Simulation summary

According to r²SCAN, the (101) thorium(IV) chloride surface (space group I41/a, #88) (t_film = 11.5 Å) has a calculated min. direct gap of 4.338 eV. At the TASK level, ordered In0.5Al0.5Se (space group C2/c, #15) shows a calculated min. direct gap of 1.796 eV. At the HSE12 level, the (11-20) LaCuS2 surface (space group P3m1, #156) (t_film = 8.1 Å) shows a calculated min. direct gap of 3.145 eV. At the HSEsol level, PbCdOCl2 (space group P21/c, #14) shows a calculated min. direct gap of 4.354 eV. At the HSE06+D3 level, a 2D sheet of B7N4P3 (space group Cm, #8) (1 layer thick) shows a calculated min. direct gap of 2.208 eV. At the HSE06 level, the (010) orthorhombic perovskite bismuth indate surface (space group Pna21, #33) (t_film = 11.3 Å) shows a calculated min. direct gap of 3.772 eV. At the HSE06 level, InGa4NAs4 (space group Cm, #8) shows a calculated min. direct gap of 0.184 eV. According to r2SCAN+D3(BJ), a sheet of Mg2BrI3 (space group Pm) (3 layers) has a calculated min. direct gap of 4.294 eV. At the GGA-PBEsol level, a (001) film of BaMgS2 (about 9 Å thick (on the ordered crystal's own axes)) shows a calculated min. direct gap of 2.037 eV. At the HISS+SOC level, a 2D sheet of Sb2AsS2 (space group C2/m, #12) (3 ML) shows a calculated min. direct gap of 1.316 eV. At the LDA level, delafossite ScCuO2 (space group R-3m, #166) shows a calculated min. direct gap of 2.313 eV. In the lab, it shows an optical gap of 3.88 eV (3-layer polytype, powder, UV-vis absorption spectra). According to sX-LDA, the (11-20) HfTeH2 surface (space group R3m, #160) (t_film = 5.3 Å) has a calculated min. direct gap of 1.256 eV.